DFT results

r2SCAN run on vanadium iridium germanide (V₆IrGe) (Pm3̄) finished: volume per atom = 13 Å³ per atom
r²SCAN+SOC run on Ta2Nb4C3 (P-3m1) finished: volume per atom = 14 Å³ per atom
LDA run on HfTi₂GeC₄ (P3m1) finished: volume per atom = 13 Å³ per atom
PBEsol run on SrAuIn2Ge (I4mm) finished: volume per atom = 24 Å³ per atom
PBEsol run on BaMg₂As₂O₈ (R3̄), under 3 GPa pressure finished: volume per atom = 12 Å³ per atom
r²SCAN+D3(BJ)-ATM run on magnesium hafnium fluoride (MgHfF₆) (C2/m) finished: volume per atom = 15 Å³ per atom
MS2 run on AlGeP (P3m1) finished: volume per atom = 21 Å³ per atom
optB88-vdW run on yttrium silver selenide (YAgSe₂) (P4̄2₁m) finished: volume per atom = 25 Å³ per atom
r2SCAN run on indium gallium aluminum antimonide (InGa₂AlSb₄) (P4̄2m), (001) biaxial strain, ε = +1% finished: volume per atom = 31 Å³ per atom
LDA run on intermetallic TiNiGa (I4mm) finished: volume per atom = 13 Å³ per atom; vs measured: TiNiGa (P-62m): volume = 14.08 Å³/atom (diffraction)
optPBE-vdW run on Nb4VCrC2N4 (Cm) finished: volume per atom = 10 Å³ per atom
HSE06 run on AlB2-type VB₂, +1.5% strain applied along the [0001] axis finished: volume per atom = 8 Å³ per atom; vs measured: unstrained VB2 (P6/mmm): volume = 7.82 Å³/atom (diffraction)
r2SCAN run on intermetallic TiFeCoGa (F4̄3m) finished: volume per atom = 12 Å³ per atom
PBEsol run on NaTiPoTe (R3̄m) finished: volume per atom = 27 Å³ per atom
SevenNet-0 (machine-learned potential) run on Ba₂TeH₂ (I4/mmm) finished: volume per atom = 28 Å³ per atom
PBEsol run on Cs₂TiBr₅I (I4mm), (110) biaxial strain, ε = +0.5% finished: volume per atom = 35 Å³ per atom
r2SCAN run on Zr₂CO (P4mm) finished: volume per atom = 13 Å³ per atom
OFR2 run on Pt₅IrGe₂Si (Amm2) finished: volume per atom = 15 Å³ per atom
r2SCAN run on intermetallic MoNi₃ (Pm3̄n) finished: volume per atom = 12 Å³ per atom; vs measured: MoNi3 (Pmmn): volume = 11.90 Å³/atom (diffraction)
r2SCAN run on epsilon-Cu3Sn (Pmmn), +1.6% biaxial strain in the (001) plane finished: volume per atom = 14 Å³ per atom; vs measured: unstrained Cu3Sn (Pmmn): volume = 14.05 Å³/atom (diffraction)
LDA run on intermetallic ScAgGa (P6̄m2) finished: volume per atom = 17 Å³ per atom
PBEsol run on Cd2Zn2SSe3 (Amm2) finished: volume per atom = 24 Å³ per atom
PET-OMAD-S (machine-learned potential) run on strontium aluminum hydride (SrAl₂H₂) (P3̄m1) finished: volume per atom = 16 Å³ per atom; vs measured: volume = 16.75 Å³/atom (diffraction)
vdW-DF3-opt2 run on platinum silicide (PtSi₂) (Pnnm) finished: volume per atom = 16 Å³ per atom
HSE06 run on LaSnN₂I (P2₁/m), under 2 GPa pressure finished: volume per atom = 23 Å³ per atom
PBEsol run on sodium strontium thallium chloride (NaSr₂TlCl₆) (R3) finished: volume per atom = 31 Å³ per atom
r²SCAN+SOC run on yttrium gallium nitride (Y₃GaN) (Pm3̄m), -0.8% strain applied along the [001] axis finished: volume per atom = 21 Å³ per atom
GFN1-xTB (tight binding) run on 8H-SiC (P63mc), -0.5% biaxial strain in the (0001) plane finished: volume per atom = 11 Å³ per atom; vs measured: unstrained SiC (8-layer polytype, P63mc): volume = 10.34 Å³/atom (diffraction)
GFN1-xTB (tight binding) run on MoSe3 (Im-3) finished: volume per atom = 21 Å³ per atom
BEEF-vdW run on palladium nickel germanide (PdNiGe) (P4/nmm) finished: volume per atom = 14 Å³ per atom
LDA run on Mg₂CdHgZn₂Te₆ (P2) (remark: doubtful: the cell isn't fully relaxed) finished: volume per atom = 28 Å³ per atom
GFN1-xTB (tight binding) run on Al5P2As3 (C2) finished: volume per atom = 21 Å³ per atom